Simulation summary

Compound; Symmetry; System; Theory; Remark; Result; lab value
monoclinic Sc2Pd5Au5; #12; -; PBEsol; -; average DOS within approximately ±0.4 eV of the Fermi level 0.320 states/eV per atom; -
tetragonal Nb4RhPt3; #123; substitutional zirconium on the niobium site (next to 4 Nb and 8 Pt), 1/16 substitution; vdW-DF3-opt1; doubtful: it includes the strain energy of another functional's geometry; energy of substitution -0.46 eV; -
monoclinic Cd2Hg2ZnS5; #8; (010) surface plane, thickness t = 6.1 Å; PBEsol; -; electron affinity χ 4.33 eV; -
cubic Ti3In; #225; -; PBEsol; -; "average DOS within approximately ±0.4 eV of the Fermi level 1.416 states/eV per atom; spin polarization P close to the Fermi level -7.18 %; largest local magnetic moment (spin contribution) 0.951 μB"; -
rhombohedral Ga3AlP3Sb; #160; (11-20) surface plane, thickness t = 7.9 Å; mBEEF; -; electron affinity χ 4.14 eV; -
tetragonal K2O; #136; -; HSE06; -; "a 6.092 Å; c 4.196 Å; density ρ 2.009 g/cm^3; average distance from each atom to its closest neighbor 2.656 Å; mean K–neighbor distance (3 nearest neighbors) 2.664 Å"; K2O (cubic, Fm-3m): density = 2.3 g/cm³
V5S4; I4/m; -; optPBE-vdW; -; average DOS within approximately ±0.4 eV of the Fermi level 0.654 states/eV per atom; -
trigonal Sc2Ir3Ga; #164; substitutional zinc on the gallium site, 1/6 substitution; r²SCAN; -; "a 4.446 Å; c 10.88 Å; mean dopant-site bond length (CN = 8) 2.731 Å; ΔV/V (per-atom volumes) 0.055 %"; -
monoclinic Ba2ThCu2S5; #12; -; PBE0; -; "calculated maximum bandgap in the neighbourhood of the Fermi energy 2.561 eV; calculated HOMO-LUMO gap 2.561 eV"; band gap = 1.86 eV (single crystal, single-crystal optical measurement)
cubic MgIr2In; #225; (110) surface plane, thickness t = 8.9 Å; HSE06; -; work function φ 4.45 eV; -
monoclinic Ca2Mg2Ag3Au5In4; #8; -; PBEsol; -; "density ρ 9.933 g/cm^3; average distance from each atom to its closest neighbor 2.801 Å; a 16.62 Å; length of lattice vector b 4.739 Å; c 8.213 Å; lattice angle β of the conventional cell 101.4 degrees"; -
tetragonal WRu2Zn; #123; (110) surface plane, thickness t = 4.3 Å; PBEsol; -; average DOS within approximately ±0.2 eV of the Fermi level 1.084 states/eV per atom; -
Ti2Mn3Si; P63/mmc; -; PET-OMat-S (machine-learned potential); -; "elastic constant C44 83.30 GPa; Poisson's ratio (Voigt–Reuss–Hill average) 0.296; polycrystalline P-wave velocity 6.990 km/s; isotropic aggregate VS 3.760 km/s; Debye temperature derived from elastic moduli 535.4 K"; -
rhombohedral YLuO3; #161; neutral lutetium vacancy, 30-atom supercell; HSE06; -; "calculated maximum bandgap in the neighbourhood of the Fermi energy 3.317 eV; calculated HOMO-LUMO gap 1.643 eV; net magnetic moment of the simulation cell (spin only) 3 μB; largest local magnetic moment (spin contribution) 0.825 μB"; -
monoclinic Fe8Co2Si; #12; (100) surface plane, thickness t = 13.7 Å; PET-OMat-S (machine-learned potential); -; γ_surf 2.76 J m⁻²; -
Heusler GdPd2In; -; (110) surface plane, thickness t = 7.1 Å; HSE06; -; magnetization M 1.83 μ_B/atom; -
rhombohedral ZnSe; #160; (11-20) surface plane, thickness t = 6.0 Å; r²SCAN; -; γ_surf 0.41 J m⁻²; ZnSe (F-43m): surface energy = 0.6 J/m² ((110) face, fracture energy, fracture experiments)
monoclinic GeSiS3; #14; two-dimensional (2D) nanosheet, thickness 1 layer; HISS; -; calculated Eg^dir 3.661 eV; -
CdHg2STe2; Imm2; (100) surface, 6.7 Å film; PET-OMat-S (machine-learned potential); -; γ_surf 0.17 J m⁻²; -
D03 Fe3Ga; -; substitutional tin on the iron site (next to 4 Fe and 4 Ga), 1/24 substitution; r²SCAN; doubtful: the average over energy may be far from the value at the Fermi level itself, and can even change the other way; average DOS within approximately ±0.4 eV of the Fermi level 0.658 states/eV per atom; -
monoclinic Zr2NiCu; #11; (010) surface plane, thickness t = 8.3 Å; HSE06; -; work function φ 3.79 eV; -
trigonal CsNaPH; #156; substitutional calcium on the sodium site, 1/9 substitution; r2SCAN+D3(BJ); doubtful: the result may have an error that comes from the set-up or the analysis; largest local magnetic moment (spin contribution) 0.111 μB; -
orthorhombic YWO4; #65; neutral tungsten-on-yttrium antisite defect, 24-atom supercell; r²SCAN; -; "mean outward NN displacement Δr around the defect -0.239 Å; maximum change in position of a host atom 0.297 Å"; -
orthorhombic Si5C; #36; -; HSE06; doubtful: the average over energy may be far from the value at the Fermi level itself, and can even change the other way; average DOS within approximately ±0.4 eV of the Fermi level 0.035 states/eV per atom; -
tetragonal VW8; #139; -; r2SCAN+rVV10; -; volume 15.5 A^3/atom; -
tetragonal Cu2Sb2O2SSe; #99; -; B3PW91; -; calculated VBM–CBM gap 1.24 eV; -
CaMgSn; P4/nmm; Ge substituting for Sn, 1 in 8; HSE06; doubtful: it includes the strain energy of another functional's geometry; energy of substitution 0.12 eV; -
B2 FeSi; -; substitutional rhenium on the iron site, 1/16 substitution; PET-OMat-S (machine-learned potential); -; energy of substitution 1.24 eV; -
monoclinic Mo2AsP2; #8; -; PET-MAD-S 1.6 (machine-learned potential); -; ΔEf -0.46 eV atom⁻¹; -
Nb6Mo5Rh; C2/m; -; r2SCAN+SOC; -; average DOS within approximately ±0.4 eV of the Fermi level 0.565 states/eV per atom; -
tistarite (Ti2O3); -; substitutional aluminum on the titanium site, 1/16 substitution; LDA; -; average DOS within approximately ±0.4 eV of the Fermi level 0.532 states/eV per atom; -
Ti3TaRu2; P4/mmm; (110) surface, 4.3 Å film; r2SCAN+SOC; -; work function φ 4.21 eV; -